With optB88-vdW, we obtain for CaTi2Ir2 in I4/mmm (at 5 GPa) a calculated E_gap of 0.00 eV.
Calculations on 2H-WS₂ in P6₃/mmc with HSE06+D3(BJ) yield a calculated E_gap of 1.56 eV. As measured, it has a band gap of 1.35 eV (2H).
With DFT-LDA, we obtain for HfVSn in I4/mmm a calculated E_gap of 0.00 eV.
With DFT-LDA, we obtain for ordered In₀.₂₅Al₀.₇₅As in Pmm2 a calculated E_gap of 1.28 eV.
With SCAN0, we obtain for TiAsPS6 in R3 a calculated E_gap of 3.12 eV.
Calculations on SnPbGe2Si8 in P1 (+2.4% biaxial strain in the (010) plane) with DFT (r2SCAN) yield a calculated E_gap of 0.20 eV.
Calculations on SrZn2GaSi in I4mm (+0.8% uniaxial strain along [100]) with HSE12s yield a calculated E_gap of 0.00 eV.
With r²SCANh, we obtain for InGeSbSe₄ in R3m (+2.25% [112̄0]/[0001] shear strain) a calculated E_gap of 0.32 eV.
Calculations on AlGa₂P₃ in I4̄m2 (under biaxial strain of +3% in the (001) plane) with hybrid DFT (HSE06) yield a calculated E_gap of 1.93 eV.
With HISS, we obtain for Hf₂O in P3̄m1 a calculated E_gap of 0.00 eV.
Calculations on NiCoSi₂ in P4mm (at the lattice parameters of PtNiSi₂) with hybrid DFT (HSE06) yield a calculated E_gap of 0.00 eV.
With hybrid DFT (HSE06), we obtain for InMg5 in P4/mmm a calculated E_gap of 0.00 eV.